{"compound": "rock-salt ScSb", "space_group": "Fm-3m", "system": "(001) surface, 11.8 Å film", "method": "PW91", "D(E) averaged from about 0.2 eV below to about 0.2 eV above EF [states/eV per atom]": 0.175}
{"compound": "MgZnO2", "space_group": "R3m", "system": "(11-20) surface, 9.8 Å thick", "method": "r2SCAN", "remark": "doubtful: it includes the strain energy of another functional's geometry", "surface energy γ [J m-2]": 1.3}
{"compound": "SnSiO4", "space_group": "P2", "system": "point defect V_O^{0} (site 1 of 6), 36-atom supercell, elemental reference states", "method": "LDA", "remark": "doubtful: it includes the strain energy of another functional's geometry", "energy of formation [eV]": 4.2}
{"compound": "β-Si3N4", "space_group": "P63/m", "system": "(0001) surface, 4.4 Å film", "method": "PBE", "remark": "doubtful: it includes the strain energy of another functional's geometry", "surface energy γ [J m-2]": 2.8, "measured": "Si3N4 (phase not stated): mean surface energy 1.8 J/m² (clean powder surface)"}
{"compound": "In3P2Sb", "space_group": "I-4m2", "system": "(100) surface, 8.6 Å thick", "method": "PBE", "ionization potential [eV]": 4.7}
{"compound": "In3SbAs2", "space_group": "Cmc2_1", "method": "PBEsol", "ρ [g/cc]": 5.646, "mean nearest-neighbour distance [Å]": 2.668, "cell length a [Å]": 13.18, "lattice parameter b [Å]": 7.605, "lattice constant c [Å]": 7.231, "average distance d_avg from Sb to the 4 nearest atoms [Å]": 2.814}
{"compound": "W2S3Se", "space_group": "P3m1", "system": "neutral H interstitial, 24-atom cell, from the pure elements", "method": "r2SCAN+D3(BJ)", "energy of formation [eV]": 1.5}
{"compound": "TaWTe4", "space_group": "Pmn21", "method": "PBEsol", "formation enthalpy [eV atom⁻¹]": -0.3}
{"compound": "BiSb3Te6", "space_group": "Cm", "method": "PBE+D4", "remark": "doubtful: the average over energy may be far from the value at the Fermi level itself, and can even change the other way", "D(E) averaged from about 0.4 eV below to about 0.4 eV above EF [states/eV per atom]": 0.185}
{"compound": "In3AlN4", "space_group": "P3m1", "system": "(11-20) surface, 6.9 Å thick", "method": "CHGNet 0.3.0 (machine-learned potential)", "surface energy γ [J m-2]": 0.7}
{"compound": "Ge2Bi2Se5", "space_group": "P-3m1", "system": "two-dimensional crystal, 1L nanosheet", "method": "r2SCAN+rVV10", "cleavage energy [J m-2]": 0.3}
{"compound": "half-Heusler ScNiSb", "space_group": "F-43m", "system": "point defect Pb_Sb, 1-in-8 replacement", "method": "LDA", "theoretical maximum bandgap in the neighbourhood of the Fermi energy [eV]": 0.219, "theoretical energy separation between the highest filled and lowest empty states [eV]": 0.000, "measured": "undoped ScNiSb (F-43m): band gap 0.38 eV (Arrhenius fit of resistivity)"}
{"compound": "In2SeS", "space_group": "P-6m2", "system": "point defect Te_Se, 1-in-8 replacement", "method": "HSE06@PBE", "theoretical maximum bandgap in the neighbourhood of the Fermi energy [eV]": 1.174, "theoretical energy separation between the highest filled and lowest empty states [eV]": 1.174}
{"compound": "HfVN2", "space_group": "P-6m2", "system": "(11-20) surface, 7.1 Å thick", "method": "r2SCAN", "WF [eV]": 2.7}
{"compound": "Mg2Pb", "system": "(110) film, about 10 Å thick, with Sn for the outermost Pb", "method": "r2SCAN", "CBM depth below vacuum [eV]": 3.4}
{"compound": "GeSi2N4", "space_group": "P2_1/m", "system": "(010) surface, 4.4 Å thick", "method": "PBEsol+D3", "CBM depth below vacuum [eV]": 5.2}